GFN1-xTB (tight binding) run on MoWNbSe6 in Cm, No. 8, external pressure of 3 GPa finished: average volume per atom = 17.6 A^3/atom
PBEsol run on SnZnAsP in I212121, No. 24, +1.2% [100] uniaxial strain finished: average volume per atom = 23.7 A^3/atom
PBEsol run on SnIn2S5 in P1, No. 1 finished: average volume per atom = 28.5 A^3/atom
r²SCAN run on Zn2Pt3Mg3 in Immm, No. 71 finished: average volume per atom = 15.2 A^3/atom
rev-vdW-DF2 run on SnAg2Cl6 in R-3, No. 148, -2% equibiaxial strain in (0001) finished: average volume per atom = 23.6 A^3/atom
r²SCAN run on Cu3Ti2Hf2 in P3m1, No. 156 finished: average volume per atom = 15.8 A^3/atom
LDA run on rock-salt CaO in Fm-3m finished: average volume per atom = 13.1 A^3/atom; vs measured: volume 13.97 Å³/atom (293 K, diffraction)
r2SCAN+SOC run on PtNiMo2 in Pmm2, No. 25, external pressure of 2 GPa finished: average volume per atom = 14.0 A^3/atom
Stillinger-Weber (force field) run on Zn4SSeTe2 in P-4m2 finished: average volume per atom = 24.9 A^3/atom
MACE-MPA-0 (machine-learned potential) run on Ag3KS2 in R-3m, No. 166 finished: average volume per atom = 23.9 A^3/atom
MACE-MPA-0+D3(BJ) (machine-learned potential) run on rock-salt YN in Fm-3m finished: average volume per atom = 14.5 A^3/atom; vs measured: volume 14.65 Å³/atom (diffraction)
PET-MAD-S 1.6 (machine-learned potential) run on CdZnAs8 in P-1, No. 2 finished: average volume per atom = 23.2 A^3/atom
PBEsol run on Zn2Be2NaP3 in C2/m, No. 12, R-3m ordered phase, 67% dissimilar pairs finished: average volume per atom = 16.3 A^3/atom
r²SCAN run on Ni2PtCo3W2 in Pmm2, No. 25, +1.5% [001] uniaxial strain finished: average volume per atom = 12.2 A^3/atom
MACE-MPA-0 (machine-learned potential) run on Co5USi3 in P4/mmm, No. 123 finished: average volume per atom = 12.8 A^3/atom
PBEsol run on CoSmSi in P4/nmm, No. 129, external pressure of 3 GPa finished: average volume per atom = 17.0 A^3/atom